In the lab, unstrained Ge3Bi2Te6 (R-3m) shows a band gap of 0.24 eV (0 K). At the LDA level, Ge3Bi2Te6 (space group R-3m) (+3.6% shear strain between [1-100] and [0001]) shows a computed Eg^dir of 0.372 eV.
In the lab, CdSe0.8Te0.2 (alloy, P63mc) shows a band gap of 1.56 eV (film, optical absorption). According to HSE06, rhombohedral Cd5Se4Te (space group R3m) (+1% biaxial strain in the (11-20) plane) has a computed Eg^dir of 0.790 eV, an E_strained − E_unstrained of 1.257 meV/atom and an average in-plane stress (σxx + σyy)/2 (tensile > 0) of 0.785 GPa.
According to LAK, monoclinic InGa3AlSb5 (space group Cm) (+1.5% uniaxial strain along [1-100]) has a computed Eg^dir of 0.335 eV.
At the MVS level, monoclinic In4BAs3Sb2 (space group Cm) (on the lattice of Ga4BAs3Sb2) shows a computed Eg^dir of 0.514 eV.
According to HSE06+D3(BJ), monoclinic InGa5Te3Se3 (space group Cm) (+0.5% biaxial strain in the (001) plane) has a computed Eg^dir of 1.710 eV.
According to HSE06, orthorhombic Bi2TeO6 (space group Cmce) (+2% uniaxial strain along [010], other dimensions held) has a computed Eg^dir of 2.793 eV.
According to r2SCAN, Na2CdSiS4 (space group I-42m) has a computed Eg^dir of 2.909 eV.
At the HSE06 level, hexagonal Sr3Sb2P (space group P-62m) (+3.6% shear strain between [1-100] and [11-20]) shows a computed Eg^dir of 1.361 eV, an E_strained − E_unstrained of 2.707 meV/atom and a shear stress σs of 0.702 GPa.
As measured, V2O5 (Pmmn) has a smallest direct gap of 2.3 eV (powder, diffuse reflectance). At the r2SCAN+D3(BJ) level, orthorhombic divanadium pentoxide (space group Pmmn) (remark: doubtful: it relaxed to a cell whose proportions differ from the given one's by over 8%) shows a computed Eg^dir of 2.282 eV.
According to CAM-B3LYP, rhombohedral In6WO12 (space group R-3) (-0.75% biaxial strain in the (11-20) plane) has a computed Eg^dir of 6.886 eV.
According to PBEsol, triclinic Rb2Al2Se3S (space group P1) (at 1 GPa) has a computed Eg^dir of 2.847 eV.
At the WC level, Ruddlesden-Popper Ba2ZrO4 (+2% uniaxial strain along [001]) shows a computed Eg^dir of 3.296 eV.